Simulation summary

Crystal, Symmetry, System, measured, Functional, IP [eV]
(11-20)-oriented rhombohedral InGaS3 surface, R3c, 6.4-Å-thick slab, -, PBE0@PBE, 7.24
rutile TiO2, P42/mnm, "(100) surface, 4.6 Å film", "TiO2 (P42/mnm): ionisation energy = 7.67 eV (single crystal, (110) face, UPS work function plus XPS valence-band edge)", HSEsol, 9.17